{"compound": "Ca₆O₂Se₃", "space_group": "C2/m, No. 12", "method": "HSE06", "density [g/cm³]": 3.370, "mean distance to the nearest neighbour [Å]": 2.590, "lattice constant a [Å]": 6.601, "lattice constant b [Å]": 11.87, "lattice constant c [Å]": 6.689, "β of the conventional cell [°]": 106.7}
{"compound": "Li₂NaS₉", "space_group": "Imm2, No. 44", "method": "r2SCAN", "density [g/cm³]": 2.144, "mean distance to the nearest neighbour [Å]": 2.184, "lattice constant a [Å]": 6.706, "lattice constant b [Å]": 10.41, "lattice constant c [Å]": 7.222, "mean distance from the S site to its first shell of neighbours [Å]": 1.993}
{"compound": "As₇BGa₅In", "space_group": "R3m, No. 160", "system": "uniaxially strained by +3% along [0001]", "method": "HSE06", "volume [Å³ per atom]": 22.8}
{"compound": "AgPt₄", "space_group": "I4/m, No. 87", "system": "in the unit cell of Pt₄Cu", "method": "HSE06", "lowest optical phonon at the zone centre (negative if imaginary) [cm⁻¹]": 118.1}
{"compound": "Co₃GeMn₃Si₂Zr₃", "space_group": "Imm2, No. 44", "method": "r2SCAN", "highest zone-centre vibration of the computed cell [cm⁻¹]": 340.2, "energy of mixing from ZrMnCoGe and ZrMnCoSi in the F-43m structure [meV/atom]": -0.105}
{"compound": "Au₂CaSi", "space_group": "R-3m, No. 166", "method": "r2SCAN", "formation energy [eV per atom]": -0.47}
{"compound": "Ag₄SbSn", "space_group": "P4mm, No. 99", "method": "HISS", "density of states within about 0.4 eV of the Fermi level [states/eV per atom]": 0.263}
{"compound": "β-MgAgSb", "space_group": "P4/nmm", "method": "r2SCAN", "volume [Å³ per atom]": 22.2, "expt.": "MgAgSb (I-4c2): volume 22.27 Å³/atom (diffraction)"}